First-principles data

We ran SevenNet-0 (machine-learned potential) on cubic ordered Hf$_{0.25}$Zr$_{0.75}$C [Pm$\bar{3}$m, No. 221] (-2% [111] uniaxial strain) and found that its volume is 12.9 Å³/atom.
When orthorhombic K$_{2}$TeOF$_{4}$ [Cmcm, No. 63] (at p = 4.5 GPa) is calculated with DFT (r2SCAN), the computed smallest direct gap is 5.244 eV.
When rhombohedral TaMo [R$\bar{3}$m, No. 166] is calculated with DFT (PBE), the density of states within about 0.2 eV of the Fermi level is 0.924 states/eV per atom and the mean Fermi velocity is 5.776 10⁵ m/s.
When trigonal Pb$_{5}$Ge$_{11}$ [P3m1, No. 156] (under biaxial strain of +3% in the (0001) plane) is calculated with DFT (PBEsol), the density of states within about 0.4 eV of the Fermi level is 0.211 states/eV per atom, the energy relative to the unstrained cell is 13.85 meV/atom and the mean in-plane stress, positive in tension is 2.584 GPa.
We ran DFT (LDA) on β′-MoO3 [P21/c] (+1% biaxial strain in the (001) plane) and found that its computed smallest direct gap is 1.130 eV. Measurements on MoO3 (orthorhombic alpha-MoO3, Pnma) find a smallest direct gap of 3.2 eV (nanostructure, diffuse reflectance spectroscopy).
When monoclinic InGa$_{2}$Al$_{3}$P$_{6}$ [Cm, No. 8] (+1.6% [001] uniaxial strain) is calculated with DFT (PBEsol), the lattice constant a is 12.94 Å, the lattice constant b is 3.885 Å, the lattice constant c is 11.23 Å, the density is 3.401 g/cm³, the mean distance to the nearest neighbour is 2.375 Å and the shortest distance from P to its first shell of neighbours is 2.345 Å.
We ran r2SCAN+D3(BJ) on wurtzite cadmium selenide and found that its volume is 28.4 Å³/atom. Experiment gives CdSe (P63mc) a volume of 28.05 Å³/atom (diffraction).
We ran PET-MAD-S 1.6 (machine-learned potential) on hexagonal InGaO$_{3}$ [P6$_{3}$/mmc, No. 194] (at p = 3 GPa) and found that its volume is 11.3 Å³/atom. As measured, InGaO3 (P63/mmc) at ambient pressure has a volume of 11.42 Å³/atom (diffraction).
When 1T-hafnium diselenide (-1.5% [11$\bar{2}$0] uniaxial strain, lateral dimensions fixed) is calculated with PBE+D3(BJ), the mean distance to the nearest neighbour is 2.660 Å, the shortest distance from Hf to its first shell of neighbours is 2.660 Å and the longest distance from Hf to its first shell of neighbours is 2.670 Å.
When tetragonal V$_{6}$Cu$_{2}$CO [P4/mmm, No. 123] ((001) biaxial strain, ε$_{∥}$ = +3%, ε$_{⊥}$ = 0) is calculated with DFT (PBE), the density of states within about 0.2 eV of the Fermi level is 1.131 states/eV per atom and the mean in-plane stress, positive in tension is 11.59 GPa.
We ran DFT (PBE) on trigonal ZrTi$_{2}$N$_{3}$ [P$\bar{3}$m1, No. 164] (under biaxial strain of -1.5% in the (0001) plane) and found that its computed band gap is 0.00 eV.
We ran GFN1-xTB (tight binding) on monoclinic ordered CuCl$_{0.25}$I$_{0.75}$ [Cm, No. 8] (at p = 0.5 GPa) and found that its computed band gap is 2.23 eV.
When orthorhombic Sr$_{2}$CoBi$_{2}$O$_{6}$ [Cmmm, No. 65] is calculated with PBE+U, the largest spin moment on one atom is 2.920 μB.
We ran DFT (PBEsol) on tetragonal Li$_{4}$BaN$_{2}$ [I4$_{1}$/amd, No. 141] (under biaxial strain of +0.5% in the (110) plane) and found that its energy relative to the unstrained cell is 0.126 meV/atom and its mean in-plane stress, positive in tension is 0.427 GPa.
We ran DFT (PBE) on cubic perovskite barium ruthenate [Pm$\bar{3}$m, No. 221] (remark: doubtful) and found that its net moment is 0.29 μB/atom. Measurements on BaRuO3 (Pm-3m) find a saturation moment per atom of 0.16 μB (3C cubic perovskite).
We ran PBE+D3(BJ) on monoclinic ordered Mg$_{0.25}$Zn$_{0.75}$O [Cm, No. 8] and found that its hole mass (harmonic mean over directions) is 0.664 m_e.
When rhombohedral ordered Sc$_{0.5}$Al$_{0.5}$N [R$\bar{3}$m, No. 166] (under biaxial strain of -1% in the (11$\bar{2}$0) plane) is calculated with PET-OMat-S (machine-learned potential), the volume is 9.8 Å³/atom.
When FePt [Pm-3m] is calculated with PW91 (remark: not the ground state; doubtful: it includes the strain energy of another functional's geometry), the energy of formation is -0.03 eV/atom. When FePt (P4/mmm) is measured, the formation enthalpy is -45.9 kJ/mol, or -0.238 eV per atom (give or take 0.02).
We ran MACE-MPA-0 (machine-learned potential) on tetragonal TaNb$_{2}$VO$_{10}$ [P$\bar{4}$, No. 81] (remark: doubtful) and found that its lowest optical phonon at the zone centre (negative if imaginary) is 33.14 cm⁻¹.
We ran DFT (LDA) on monoclinic ordered In$_{0.75}$Ga$_{0.25}$N [C2/m, No. 12] and found that its computed band gap is 0.30 eV.
We ran revPBE on TaNbV2O10 [Pm] (remark: doubtful: it includes the strain energy of another functional's geometry) and found that its energy of formation is -2.40 eV/atom.
When orthorhombic ordered AgGaSe$_{0.5}$Te$_{1.5}$ [Fmm2, No. 42] (lattice parameters set to In$_{2}$Ga$_{2}$SeTe$_{3}$ values) is calculated with PW91, the computed band gap is 0.00 eV.
When Mo2Co [Fm-3m] is calculated with revPBE (remark: not the ground state; doubtful), the largest spin moment on one atom is 0.701 μB.
We ran DFT (PBEsol) on AlVC2 [P3m1] (+2% uniaxial strain along [0001]) and found that its largest spin moment on one atom is 0.160 μB, its energy relative to the unstrained cell is 3.019 meV/atom and its uniaxial stress, positive in tension is 4.614 GPa.